AgZnInSe3 in Cm, temperature: 300 / Boltzmann equation in PET-MAD, on a structure that the potential relaxed and DFT didn't / ratio of coherences' conductivity κ_C to total lattice thermal conductivity at 300 K (Boltzmann equation, machine-learned force field) 5.84 % / 4ph share of the total scattering rate of heat-carrying phonons at 300 K (phonon BTE with an ML potential) 28.2 % / Λ_50 at 300 K (phonon BTE, MLIP) 35.3 nm / lattice contribution to the a-axis thermal conductivity at 300 K (MLFF + BTE) 1.60 W/m·K / lattice thermal conductivity along the b axis at 300 K from the Boltzmann transport equation with a machine-learning potential 1.84 W/m·K / lattice thermal conductivity along the c axis at 300 K (BTE, MLIP) 1.64 W/m·K
In₆Se₇ in P2₁/m, monoclinic, temperature: 300 / Boltzmann equation in PET-MAD, on a structure that the potential relaxed and DFT didn't / ratio of coherences' conductivity κ_C to total lattice thermal conductivity at 300 K (Boltzmann equation, machine-learned force field) 39.00 % / 4ph share of the total scattering rate of heat-carrying phonons at 300 K (phonon BTE with an ML potential) 14.0 % / Λ_50 at 300 K (phonon BTE, MLIP) 6.3 nm / lattice contribution to the a-axis thermal conductivity at 300 K (MLFF + BTE) 0.47 W/m·K / lattice thermal conductivity along the b axis at 300 K from the Boltzmann transport equation with a machine-learning potential 0.89 W/m·K / lattice thermal conductivity along the c axis at 300 K (BTE, MLIP) 0.40 W/m·K
kesterite ZnAg₂GeS₄, temperature: 300 / Boltzmann equation in PET-MAD, on a structure that the potential relaxed and DFT didn't / ratio of coherences' conductivity κ_C to total lattice thermal conductivity at 300 K (Boltzmann equation, machine-learned force field) 19.28 % / 4ph share of the total scattering rate of heat-carrying phonons at 300 K (phonon BTE with an ML potential) 26.4 % / Λ_50 at 300 K (phonon BTE, MLIP) 7.9 nm / lattice contribution to the a-axis thermal conductivity at 300 K (MLFF + BTE) 0.68 W/m·K / lattice thermal conductivity along the b axis at 300 K from the Boltzmann transport equation with a machine-learning potential 0.68 W/m·K / lattice thermal conductivity along the c axis at 300 K (BTE, MLIP) 0.67 W/m·K
ZrOTe in P4/nmm, temperature: 300 / Boltzmann equation in PET-MAD, on a structure that the potential relaxed and DFT didn't / ratio of coherences' conductivity κ_C to total lattice thermal conductivity at 300 K (Boltzmann equation, machine-learned force field) 1.09 % / 4ph share of the total scattering rate of heat-carrying phonons at 300 K (phonon BTE with an ML potential) 6.6 % / Λ_50 at 300 K (phonon BTE, MLIP) 82.8 nm / lattice contribution to the a-axis thermal conductivity at 300 K (MLFF + BTE) 12.59 W/m·K / lattice thermal conductivity along the b axis at 300 K from the Boltzmann transport equation with a machine-learning potential 12.59 W/m·K / lattice thermal conductivity along the c axis at 300 K (BTE, MLIP) 0.97 W/m·K
CuGa2AsTe2 in I-4m2, temperature: 300 / Boltzmann equation in PET-MAD, on a structure that the potential relaxed and DFT didn't / ratio of coherences' conductivity κ_C to total lattice thermal conductivity at 300 K (Boltzmann equation, machine-learned force field) 0.53 % / 4ph share of the total scattering rate of heat-carrying phonons at 300 K (phonon BTE with an ML potential) 13.4 % / Λ_50 at 300 K (phonon BTE, MLIP) 117.8 nm / lattice contribution to the a-axis thermal conductivity at 300 K (MLFF + BTE) 14.00 W/m·K / lattice thermal conductivity along the b axis at 300 K from the Boltzmann transport equation with a machine-learning potential 14.00 W/m·K / lattice thermal conductivity along the c axis at 300 K (BTE, MLIP) 9.21 W/m·K
GaInAg₂O₄ in C2/m, monoclinic, temperature: 300 / Boltzmann equation in PET-MAD, on a structure that the potential relaxed and DFT didn't / ratio of coherences' conductivity κ_C to total lattice thermal conductivity at 300 K (Boltzmann equation, machine-learned force field) 2.00 % / 4ph share of the total scattering rate of heat-carrying phonons at 300 K (phonon BTE with an ML potential) 15.0 % / Λ_50 at 300 K (phonon BTE, MLIP) 70.7 nm / lattice contribution to the a-axis thermal conductivity at 300 K (MLFF + BTE) 18.96 W/m·K / lattice thermal conductivity along the b axis at 300 K from the Boltzmann transport equation with a machine-learning potential 9.42 W/m·K / lattice thermal conductivity along the c axis at 300 K (BTE, MLIP) 10.41 W/m·K
Lu2O3 in Ia-3, temperature: 300 / Boltzmann equation in PET-MAD, on a structure that the potential relaxed and DFT didn't / ratio of coherences' conductivity κ_C to total lattice thermal conductivity at 300 K (Boltzmann equation, machine-learned force field) 7.94 % / 4ph share of the total scattering rate of heat-carrying phonons at 300 K (phonon BTE with an ML potential) 2.8 % / Λ_50 at 300 K (phonon BTE, MLIP) 121.6 nm / lattice contribution to the a-axis thermal conductivity at 300 K (MLFF + BTE) 10.53 W/m·K / lattice thermal conductivity along the b axis at 300 K from the Boltzmann transport equation with a machine-learning potential 10.53 W/m·K / lattice thermal conductivity along the c axis at 300 K (BTE, MLIP) 10.53 W/m·K [experiment: thermal conductivity = 12.6 W/(m K) (single crystal, undoped), thermal conductivity = 12.5 W/(m K) (bixbyite, 298 K)]
cubic TaKO₃, temperature: 300 / Boltzmann equation in PET-MAD, on a structure that the potential relaxed and DFT didn't / ratio of coherences' conductivity κ_C to total lattice thermal conductivity at 300 K (Boltzmann equation, machine-learned force field) 10.76 % / 4ph share of the total scattering rate of heat-carrying phonons at 300 K (phonon BTE with an ML potential) 29.0 % / Λ_50 at 300 K (phonon BTE, MLIP) 2.8 nm / lattice contribution to the a-axis thermal conductivity at 300 K (MLFF + BTE) 5.47 W/m·K / lattice thermal conductivity along the b axis at 300 K from the Boltzmann transport equation with a machine-learning potential 5.47 W/m·K / lattice thermal conductivity along the c axis at 300 K (BTE, MLIP) 5.47 W/m·K [experiment: thermal conductivity = 13.1 W/(m K) (300 K)]